Calculated properties

compound & symmetry & case & theory & remark & result & observed \\
\hline
TiGeO4 & #13 & - & HSE & - & calculated band gap 3.9 eV & - \\
Cd3Ni & #136 & - & r²SCAN & - & energy of formation 0.0 eV per atom & - \\
Zn2SiTe4 & #82 & - & r²SCAN+rVV10 & - & volume 29 Å³ per atom & - \\
Al10MgO16 & #8 & - & diffusion Monte Carlo on cohesion (with LDA's fixed nodes, against r²SCAN) & - & correction by diffusion Monte Carlo to the cohesive energy 0.03 eV per atom & - \\
Ba2H3Br & #164 & - & r²SCAN & - & energy of formation -1.2 eV per atom & - \\
ZrSc2 & #12 & - & r²SCAN & - & density 4.13 g/cm³; energy above competing phases 6 meV/atom; cohesive energy 4.58 eV/atom; states at Fermi level 0.81 per eV per atom & - \\
Ga3Ca3N5 & #2 & - & HSE & - & calculated least direct gap 2.92 eV & - \\
Rb3AsS3 & #198 & - & r²SCANh & - & volume 34 Å³ per atom & - \\
samarium nickelate (SmNiO3) & #62 & - & r²SCAN & 4f moments left out & net moment 0.2 μB per atom & - \\
VCa2O3 & #164 & gap: HSE06, wavelength: 589, thickness: 500 & r²SCAN+U with independent particles and HSE06's gap, at 589 nm & - & refractive index at 589 nm, if that lies below the direct gap 2.09; birefringence at 589 nm, if that lies below the direct gap 0.081 & - \\
beta-manganese dioxide & #136 & - & r²SCAN & - & energy of formation -2.0 eV per atom & formation enthalpy = -124.2 kcal/mol (pyrolusite, 298 K) \\
scandium selenite (Sc2(SeO3)3) & #176 & - & HSE & - & calculated least direct gap 5.83 eV & - \\
rocksalt yttrium monosulfide & #225 & - & r²SCAN & - & shear modulus 48.3 GPa; Young's modulus 125 GPa & shear modulus = 48.88 GPa (NaCl type, polycrystal), Young's modulus = 125.5 GPa (single crystal, isotropic average of ultrasonic single-crystal elastic constants) \\
Ni2SrP4 & #70 & - & PBEsol+DMFT at 600 K with a fixed double counting, paramagnetic & - & paramagnet's gap by DMFT 0.0 eV; mass enhancement by DMFT 1.21; electronic heat capacity coefficient γ by DMFT, per formula unit 7.0 mJ/(mol K²); largest instantaneous local moment along one axis by DMFT 0.97 μB; paramagnet's largest lasting local moment along one axis by DMFT 0.07 μB & - \\
ThLuSe2 (10-14) surface & #166 & - & r²SCAN & - & work function 2.6 eV & - \\
Ga2Si2O7 & C2/c & - & r²SCAN & - & density 4.20 g/cm³; energy above competing phases 27 meV/atom; cohesive energy 5.71 eV/atom & - \\
TiZr2Pb3O9 & #156 & - & an optimally tuned hybrid with spin-orbit coupling & - & calculated band gap 3.9 eV & - \\
sodium indate (NaInO2) & #166 & - & the relaxation of a second structure type (r²SCAN) & - & calculated change of the functional's gap to the chalcopyrite form -0.76 eV; change of volume to the chalcopyrite form 24.8 % & - \\
FeMn2SbO6 & #146 & - & r²SCAN+U & - & net moment 0.5 μB per atom & FeMn2SbO6 (ilmenite-type, Fe/Sb disordered, R-3): saturation moment per atom = 0.435 μB (ceramic, 10 K, SQUID magnetometry) \\
TaTlS3 & #62 & - & r²SCAN+rVV10 & - & bulk modulus 40 GPa & - \\
Ga3Co (1 1 1) surface & #136 & NSP calculation & r²SCAN & - & surface energy 1.1 J/m² & - \\
MgCrF6 & R-3 & - & r²SCANh & the magnetic order is undecided & largest atomic moment 1.63 μB; magnetisation 0.24 T; lead of parallel spins over the best other order 0.0 meV per magnetic atom & - \\
perfluoroethane (C2F6) & #12 & (1 3 0) face & r²SCAN+D4 & - & surface energy 0.1 J/m² & - \\
GaZnAgTe3 & #20 & - & r²SCAN & - & density 5.78 g/cm³; energy above competing phases 9 meV/atom; cohesive energy 2.74 eV/atom & - \\